Calculated properties

Crystal, Symmetry, Case, Functional, Remark, Result, observed
Pb2Si3Ge5, R3m, on the lattice of Sn2Si3Ge5, r²SCAN, -, average nearest-neighbour interatomic distance 2.428 angstrom; ⟨d⟩ from the Pb site to its 4 NNs 2.620 angstrom, -
sanmartinite (zinc tungstate), -, "+2.4% uniaxial deformation along [001], cell otherwise fixed", GGA-PBEsol, -, static relative permittivity 21, unstrained ZnWO4 (P2/c): static permittivity 15 (microwave permittivity)
In4Al2N3Sb3, P3m1, -, r2SCAN+D3(BJ), -, average DOS within approximately ±0.4 eV of the Fermi level 0.198 states/eV per atom, -
Cu3Sc3SeS5, "P31m, #157", -, rev-vdW-DF2, -, reciprocal of the direction-averaged inverse hole effective mass 0.493 m_0, -
Mg2B, "P-3m1, #164", -, HSE, without LO-TO splitting, maximum zone-center phonon frequency (no LO-TO splitting) 829 cm⁻¹, -
Mg2Zn2S3Se, P3m1, -, HSE, -, calculated VBM–CBM gap 3.0 eV, -
MnCo2Sn, Fm-3m, -3% biaxial strain in the (001) plane, HSE, doubtful, E(ε) − E(0) 14.80 meV/atom; average of the two in-plane principal stresses (tension taken as positive) -4.408 GPa, -
Na2LaScSeS3, Pm, -, GGA-PBEsol, -, volume per atom 23 Å³ per atom, -
Mg2Hg3Se3Te2, "R3m, #160", -1.5% biaxial strain parallel to (0001), GGA-PBEsol, without LO-TO splitting, maximum zone-center phonon frequency (no LO-TO splitting) 307 cm⁻¹, -
CaTlSbBr2Cl4, "C2, #5", "ε_[001] = -3%, uniaxial", revTPSS, -, calculated VBM–CBM gap 3.0 eV, -
Re2Al, "I4/mmm, #139", -, HSE, doubtful, average vF 5.617 10⁵ m/s, -
Fe3Si, Fm-3m, -2.4% uniaxial strain along [001], r²SCAN, -, volume per atom 11 Å³ per atom, unstrained Fe3Si (Fm-3m): volume 11.24 Å³/atom (diffraction)
MgHg2Cd2S5, "Imm2, #44", -, PET-OMAD-S (machine-learned potential), -, volume per atom 24 Å³ per atom, -
Gd3ZrO, "P-4m2, #115", -, HSE, -, average DOS within approximately ±0.4 eV of the Fermi level 0.674 states/eV per atom; shear modulus (VRH average) 35.08 GPa; Hill-averaged Young's modulus 89.09 GPa; c11 79.14 GPa; c12 51.54 GPa; c13 52.65 GPa, -
TiZr2N, "Immm, #71", -, HSE, -, lowest zone-center optical phonon frequency (negative if imaginary) 175.6 cm⁻¹, -
InSiS3, "P-31m, #162", -, r2SCAN+D3(BJ), -, formation energy from the elements -0.8 eV atom⁻¹, -
inverse perovskite Sc3AlN, -, -, DFT-LDA, -, calculated VBM–CBM gap 0.0 eV, -
Fe2CoGe, "P4/mmm, #123", +0.5% biaxial strain parallel to (100), HSE, -, net spin moment 2.0 μB/atom, "unstrained Fe2CoGe (F-43m): saturation moment per atom 1.25 μB (polycrystal, 5 K, SQUID magnetometry at 5 T)"
NbTi2RuN4, "P3m1, #156", -, PET-MAD-S 1.6 (machine-learned potential), -, shear modulus (VRH average) 147.9 GPa; Hill-averaged Young's modulus 373.2 GPa; c11 395.8 GPa; c12 171.2 GPa; c13 158.0 GPa; c33 616.9 GPa, -
1T-hafnium disulfide, "P-3m1, #164", "ε_[1-100] = +1%, uniaxial", r2SCAN+D3(BJ), -, mean transverse normal strain -0.172 %, -
TaIrAl, "I4mm, #107", -, PET-OMat-S (machine-learned potential), -, formation energy from the elements -0.6 eV atom⁻¹, -
Pb3Zn2STe4, "Cm, #8", -, B1WC, -, calculated lowest direct bandgap 1.502 eV, -
ZnPInS4, Imma, -, r²SCAN, -, volume per atom 20 Å³ per atom, -
Ca2SrHf2O7, "I4/mmm, #139", -, r2SCAN+D3(BJ), -, calculated lowest direct bandgap 4.388 eV, -
Li2InAsS4, "I-42m, #121", -, r²SCAN, doubtful: two programs disagree under PBEsol, calculated VBM–CBM gap 1.1 eV, -
ScCu3Al2O6, "P-3m1, #164", -, PET-MAD-S 1.6 (machine-learned potential), -, bulk modulus B0 168 GPa, -
fluorite-type platinum dialuminide, -, -, r²SCAN, -, highest Γ-point phonon frequency of the simulation cell 323.3 cm⁻¹, -
NaAgF2, P63/mmc, -, r²SCAN, without LO-TO splitting, maximum zone-center phonon frequency (no LO-TO splitting) 400 cm⁻¹, -
SrAu2As2, "I4/mmm, #139", fixed SrPd2As2 cell, HSE12s, -, calculated VBM–CBM gap 0.0 eV, -
HfCuNiAl, "F-43m, #216", -, HSE, -, calculated VBM–CBM gap 0.0 eV, -
antimony pentoxide (Sb2O5), "Fdd2, #43", -1% biaxial strain parallel to (001), PET-OMAD-S (machine-learned potential), -, volume per atom 14 Å³ per atom, unstrained Sb2O5 (C2/c): volume 11.37 Å³/atom (diffraction)
HfIr2Si2, "I4/mmm, #139", fixed HfNi2Si2 cell, DFT-LDA, -, average DOS within approximately ±0.2 eV of the Fermi level 0.281 states/eV per atom, -